Computed values

Ga2AlBN4 [P-42m], +0.75% shear strain between [100] and [001] | r²SCAN | energy difference ΔE with respect to the unstrained lattice: 0.347 meV atom⁻¹ | shear stress component: 1.494 GPa
monoclinic As4 S1 Se1 Te4 [P2/m, No. 10] | MACE-MPA-0+D3(BJ) (machine-learned potential) | GH: 8.22 GPa | Young's modulus (Voigt–Reuss–Hill average): 22.20 GPa | Poisson's ratio (Voigt–Reuss–Hill average): 0.351 | longitudinal acoustic velocity (polycrystalline average): 2.489 km/s | polycrystalline transverse sound velocity: 1.193 km/s | elastic Debye temperature θD: 134.0 K
orthorhombic Al2 O5 Si1 [Cmcm, No. 63] | MACE-MPA-0 (machine-learned potential) | ΔHf: -3.00 eV per atom; vs experiment: Al2 O5 Si1 (phase not stated): formation enthalpy -2590.3 kJ/mol (298 K)
tetragonal lead(IV) oxide [I4_1/amd, No. 141] | r²SCAN | V/N: 16.0 Å³ per atom; vs experiment: PbO2 (P42/mnm): volume 13.88 Å³/atom (diffraction)
orthorhombic Au1 Sb2 Sn1 [Cmmm, No. 65] | LDA (remark: without LO-TO splitting) | top zone-centre optical mode: 145 cm-1
Al4P2AsSb [R3m], +3% biaxial strain in the (0001) plane | GFN1-xTB (tight binding) | V/N: 23.2 Å³ per atom
orthorhombic Au3 Ca2 Ga1 [Pmm2, No. 25] | PBEsol (remark: doubtful) | density of states within about 0.2 eV of the Fermi energy: 0.481 states/eV per atom
Hf2ZrAl3 [Cmmm], on the lattice of Hf2ZrIn3 | OFR2 | computed bandgap: 0.00 eV
monoclinic Mo1 Nb1 O8 V1 [Cm, No. 8] | LDA | mh* (harmonic average over directions): 2.191 m_0
rhombohedral Br6 Ga1 Rb2 Sc1 [R-3, No. 148] | revTPSS (remark: doubtful: it includes the strain energy of another functional's geometry) | ΔHf: -1.63 eV per atom
orthorhombic C4 Hf1 Ta3 [Cmmm, No. 65] | PET-OMat-S (machine-learned potential) | bulk elastic modulus: 291 GPa
Ti2V2N3 [C2/m] | r²SCAN | density of states within about 0.2 eV of the Fermi energy: 0.543 states/eV per atom
hexagonal Al1 As3 In2 [P6_3mc, No. 186] | LDA (remark: doubtful: the gap is so narrow that the bands may be crossed or inverted) | computed direct band gap: 0.056 eV
orthorhombic Re1 W2 [Cmmm, No. 65] | MACE-MPA-0 (machine-learned potential) (remark: without LO-TO splitting) | top zone-centre optical mode: 172 cm-1
monoclinic Ni1 Pd1 V4 [P2/m, No. 10] | r²SCAN | cell parameter a: 3.963 Å | unit cell dimension b: 3.243 Å | unit-cell edge length c: 6.348 Å | crystal density: 7.901 g/cc | average nearest-neighbour interatomic distance: 2.560 Å | average distance from Ni to its 12 nearest neighbors: 2.655 Å
orthorhombic Au2 Cs1 Rb1 Se2 [Amm2, No. 38] | GW (G₀W₀@r2SCAN) | computed bandgap: 3.19 eV
tetragonal Ag1 Co2 Ni3 [P4/mmm, No. 123], -1.5% biaxial strain in the (001) plane | PBEsol (remark: without LO-TO splitting) | top zone-centre optical mode: 284 cm-1
Mg2Zn3S4Te [R3m] | HLE17 | computed direct band gap: 1.037 eV
trigonal Ir1 Li1 Se2 [P-3m1, No. 164] | SevenNet-l3i5 (machine-learned potential) | V/N: 19.1 Å³ per atom
Ta5W3 [P4/mmm] | rMS-RPBEl | V/N: 16.9 Å³ per atom
Hf2WSb [P4/mmm] | HSE06 (remark: doubtful: it includes the strain energy of another functional's geometry) | ΔHf: -0.22 eV per atom
InTe [Fm-3m] | r²SCAN | cell parameter a: 6.230 Å | crystal density: 6.659 g/cc | average nearest-neighbour interatomic distance: 3.115 Å | average distance from Te to its 6 nearest neighbors: 3.115 Å; vs experiment: a = 6.154 Å (NaCl type, metastable, retained from high pressure, X-ray powder diffraction); InTe (I4/mcm): density 6.29 g/cm³ (298 K)
RbNaCdTe2 [I-4m2] | r2SCAN+D4 | mh* (harmonic average over directions): 0.467 m_0
TiO2-II [Pbcn], +2.4% uniaxial strain along [010] | PBEsol+U | V/N: 10.5 Å³ per atom; vs experiment: unstrained TiO2 (P42/mnm): volume 10.40 Å³/atom (diffraction)